Calculated properties

| Formula | Symmetry | System | experimental value | Method | Remark | Calculated smallest direct gap [eV] |
|---|---|---|---|---|---|---|
| tetragonal thallium aluminum antimonide (TlAlSb₂) | P4̄m2 | [100]–[001] shear strain: +3% | - | PBE0 | doubtful: the k-mesh, or the interpolation on it, may be too coarse | 0.902 |
| RbTaO3 | Amm2 | - | - | HSE06 hybrid DFT | - | 4.431 |
| hexagonal barium beryllium oxide (BaBe₃O₄) | P6̄2c | constrained to the SrBe₃O₄ lattice | - | HSE06 hybrid DFT | - | 6.082 |
| trigonal ordered W₀.₅Mo₀.₅SeTe | P3m1 | - | - | GW (G0W0@PBE) | - | 1.530 |
| rock-salt CsBr | Fm-3m | at 1 GPa | CsBr (CsCl type, Pm-3m) at ambient pressure: band gap 7.3 eV (mostly low-temperature values) | GW (G0W0@PBE) | - | 7.028 |
| orthorhombic barium phosphide (Ba₃P₄) | Fdd2 | constrained to the Sr₃P₄ lattice | - | HSE06@PBE | - | 0.749 |
| r-boron nitride | - | - | BN (hexagonal (h-BN), P63/mmc): smallest direct gap 6.45 eV (film, doped, 300 K, photocurrent excitation spectroscopy) | vdW-DF-cx | - | 4.578 |
| trigonal rubidium platinum carbide (Rb₂PtC₂) | P3̄m1 | constrained to the K₂PtC₂ lattice | - | DFT (PBE) | - | 1.225 |
| rhombohedral ordered MgGa₀.₅In₁.₅O₄ | R3̄m | - | - | HSE06@PBE | - | 3.538 |
| Hg3Zn2Se2Te3 | R3m | +2.4% uniaxial strain along [11-20] | - | DFT-LDA | doubtful: the gap is so narrow that the bands may be crossed or inverted | 0.063 |
| Cd2SeTe | R3m | - | - | DFT (PBE) | doubtful: the gap is so narrow that the bands may be crossed or inverted | 0.135 |
| 4H-SiC | P63mc | +2% biaxial strain in the (11-20) plane | unstrained SiC (3C, F-43m): smallest direct gap 6.0 eV (298 K) | GW (G0W0@PBE) | - | 4.067 |
| 1T-hafnium disulfide | - | uniaxially strained by +1% along [11̄00] | - | DFT-LDA | - | 1.641 |
| In4PAs2Sb | Pmm2 | - | - | r2SCAN+rVV10 | doubtful: the gap is so narrow that the bands may be crossed or inverted | 0.081 |
| B1 lead selenide | - | uniaxially strained by +1.6% along [110] | unstrained PbSe (rocksalt, Fm-3m): smallest direct gap 0.29 eV (300 K, direct) | GW (G0W0@PBE) | - | 0.456 |
| tetragonal HfO₈Si₂Sn | I4̄m2 | - | - | HSE06 hybrid DFT | - | 4.631 |
| trigonal Al₂As₂GaSb | P3m1 | constrained to the GaAl₂P₂Sb lattice | - | HSE03 | - | 0.948 |
| BaSrHfZrO6 | Pmmm | +1% uniaxial strain along [001], other dimensions held | - | DFT (PBEsol) | - | 3.425 |
| orthorhombic indium(III) telluride (In₂Te₃) | Imm2 | uniaxially strained by +3% along [001] | unstrained In2Te3 (F-43m): smallest direct gap 1.14 eV (298 K) | LAK | - | 0.698 |
| orthorhombic O₆Si₂Ti | C222 | - | - | DFT (PBEsol) | - | 4.296 |
| monoclinic AgBaNaSe₄Sn | C2 | pressurized to 4 GPa | - | revPBE+D3(BJ) | - | 0.981 |
| rhombohedral ordered InGa₀.₅Al₀.₅O₃ | R3 | uniaxially strained by -2.25% along [11̄00] | - | HSE06@PBE | - | 3.821 |
| B1 cesium iodide | - | - | CsI (B2 (CsCl-type), Pm-3m): band gap 6.3 eV | PBE+D3(BJ) | - | 3.993 |
| orthorhombic ordered AlAs₀.₇₅Sb₀.₂₅ | Pmm2 | - | - | DFT (PBEsol) | - | 0.811 |